Simulation summary

NaSi$_{13}$C$_{12}$H$_9$ (space group P1) by r²SCAN → volume 11.8 Å³/atom
Ba$_2$NbVRe$_2$O$_{14}$ (space group R3) by r²SCAN → volume 15.1 Å³/atom
NaHgVO$_4$ (space group Imma) by r²SCAN+U → volume 13.5 Å³/atom
Ba4SrH4(CN2)3 (space group P4/mbm) by HSEsol → volume 16.6 Å³/atom
Sr$_2$Hf$_6$N$_9$ (space group P$\bar{3}$1m) by r²SCAN → volume 13.9 Å³/atom
NiV$_2$O$_6$ (space group P2/m) by r²SCAN+U → volume 12.2 Å³/atom; vs experimental value: NiV2O6 (P-1): volume = 10.88 Å³/atom (diffraction)
ZnBeSe2 (space group Pna21) by r²SCAN → volume 19.8 Å³/atom
MgVSi$_2$O$_6$ (space group P2$_1$/c) by r²SCAN+U → volume 10.7 Å³/atom
ScMgPt2 (space group Fm-3m) by r²SCAN → volume 16.6 Å³/atom
NaNiAsO$_4$ (space group R$\bar{3}$) by r²SCAN+U+rVV10 → volume 13.2 Å³/atom
Ba$_7$Ir$_2$O$_{13}$ (space group P$\bar{1}$) by r²SCAN → volume 17.7 Å³/atom
YMgCu$_4$ (space group F$\bar{4}$3m) by r²SCAN → volume 15.3 Å³/atom
ThGe (space group P6$_3$/mmc) by r²SCAN → volume 29.0 Å³/atom; vs experimental value: ThGe (Fm-3m): volume = 27.72 Å³/atom (diffraction)
SbSeCl (space group P3m1) by r²SCAN+D4 → volume 28.4 Å³/atom
GeF4 (space group Cmce) by r²SCAN → volume 12.2 Å³/atom; vs experimental value: GeF4 (I-43m): volume = 16.50 Å³/atom (diffraction)
Cu$_2$Si$_2$O$_5$ (space group P2$_1$) by r²SCAN → volume 15.3 Å³/atom